{"formula": "monoclinic SrZrAsPO8", "sg": "Cm, #8", "xc": "PBEsol", "mean electronic relative permittivity": 3.243, "long-wavelength refractive index (mean over directions)": 1.801}
{"formula": "trigonal GeSi2", "sg": "P-3m1, #164", "case": "(0001) biaxial strain, ε = +1%", "xc": "WC", "theoretical band gap [eV]": 0.4}
{"formula": "orthorhombic CH3Cl", "sg": "Cmc21, #36", "case": "at a pressure of 1.5 GPa", "xc": "PET-OMat-S+D3(BJ) (machine-learned potential)", "volume [Å³ per atom]": 10}
{"formula": "MgZnYSi2", "sg": "Pmmm", "xc": "LDA", "density of states within about 0.4 eV of the Fermi level [states/eV per atom]": 0.314}
{"formula": "tetragonal AlZr", "sg": "P4/nmm, #129", "case": "lattice fixed to that of MgZr", "xc": "HSE06", "density of states within about 0.2 eV of the Fermi level [states/eV per atom]": 0.659, "mean Fermi velocity [10⁵ m/s]": 3.369}
{"formula": "monoclinic MgScAlHfN4", "sg": "P2/m, #10", "xc": "rVV10", "remark": "doubtful: it includes the strain energy of another functional's geometry", "formation energy [eV per atom]": -1.5}
{"formula": "tetragonal Sc2CrN3", "sg": "I4/mmm, #139", "case": "lattice fixed to that of Sc2TiN3", "xc": "HSE06", "net magnetic moment [μB per atom]": 0.5}
{"formula": "tetragonal SrRuRhSi2", "sg": "I-4m2, #119", "xc": "MS2", "theoretical band gap [eV]": 0.0}
{"formula": "tetragonal MoCuAl", "sg": "P4/nmm, #129", "xc": "PBEsol+DMFT", "theoretical band gap [eV]": 0.0}
{"formula": "BaSrO2", "sg": "P4/mmm", "xc": "DSH", "theoretical band gap [eV]": 5.1}
{"formula": "trigonal ZrAs2O6F2", "sg": "P-3m1, #164", "case": "at a pressure of 4 GPa", "xc": "GW (G0W0 from HSE06)", "theoretical band gap [eV]": 7.1}
{"formula": "CaAuB", "sg": "P-6m2", "case": "on the lattice of CaIrB", "xc": "HISS", "density of states within about 0.2 eV of the Fermi level [states/eV per atom]": 0.443}
{"formula": "zinc-blende cadmium sulfide", "sg": "F-43m, #216", "case": "uniaxial strain ε = -1% along [110]", "xc": "HSE06", "theoretical smallest direct gap [eV]": 1.873, "expt.": "unstrained CdS (F-43m): band gap = 2.5 eV"}
{"formula": "cubic LaAu5", "sg": "F-43m, #216", "xc": "LDA", "volume [Å³ per atom]": 19}
{"formula": "Ruddlesden-Popper Ba2ZrO4", "xc": "r²SCAN", "lattice constant a [Å]": 4.196, "lattice constant c [Å]": 13.47, "density [g/cm³]": 6.019, "mean distance to the nearest neighbour [Å]": 2.256, "shortest distance from Zr to its first shell of neighbours [Å]": 2.098, "longest distance from Zr to its first shell of neighbours [Å]": 2.118, "expt.": "a = 4.205, c = 13.587 Å (diffraction)"}
{"formula": "ScInS2", "sg": "P63/mmc", "xc": "HSE06", "theoretical band gap [eV]": 0.9}
{"formula": "rhombohedral ZnIn4N4S", "sg": "R3m, #160", "case": "(0001) biaxial strain, ε = -1%", "xc": "r²SCAN", "lowest optical phonon at the zone centre (negative if imaginary) [cm⁻¹]": 42.44}
{"formula": "orthorhombic Fe2Pd4CuPt", "sg": "Cmmm, #65", "case": "at a pressure of 16 GPa", "xc": "HSE06", "theoretical band gap [eV]": 0.0}
{"formula": "cubic Sr2LuFeO6", "sg": "Fm-3m, #225", "xc": "vdW-DF-cx", "remark": "not the ground state", "largest spin moment on one atom [μB]": 2.321}
{"formula": "monoclinic BaLaS2", "sg": "C2/m, #12", "xc": "PET-OMAD-S (machine-learned potential)", "volume [Å³ per atom]": 27}
{"formula": "cubic double perovskite strontium aluminum niobate", "xc": "r²SCAN", "remark": "doubtful: two programs disagree under PBEsol", "lowest optical phonon at the zone centre (negative if imaginary) [cm⁻¹]": 43.99}
{"formula": "rhombohedral RbAlSe2", "sg": "R-3m, #166", "xc": "PBEsol", "elastic constant C13 [GPa]": 23.56, "elastic constant C33 [GPa]": 92.85, "elastic constant C44 [GPa]": 25.38, "Poisson's ratio (Hill average)": 0.262, "longitudinal speed of sound in a polycrystal [km/s]": 4.235, "transverse speed of sound in a polycrystal [km/s]": 2.407}
{"formula": "tetragonal RbLiGa2S4", "sg": "I-4, #82", "case": "(100) biaxial strain, ε = +2%", "xc": "PET-OMAD-S (machine-learned potential)", "energy relative to the unstrained cell [meV/atom]": 2.875, "mean in-plane stress, positive in tension [GPa]": 0.952}
{"formula": "zinc-blende BP", "sg": "F-43m", "case": "-1% uniaxial strain along [110]", "xc": "r2SCAN+D3(BJ)-ATM", "lowest optical phonon at the zone centre (negative if imaginary) [cm⁻¹]": 826.9, "mean electronic relative permittivity": 8.735, "long-wavelength refractive index (mean over directions)": 2.955, "expt.": "unstrained BP (F-43m): electronic permittivity = 7.8 (300 K), refractive index = 3"}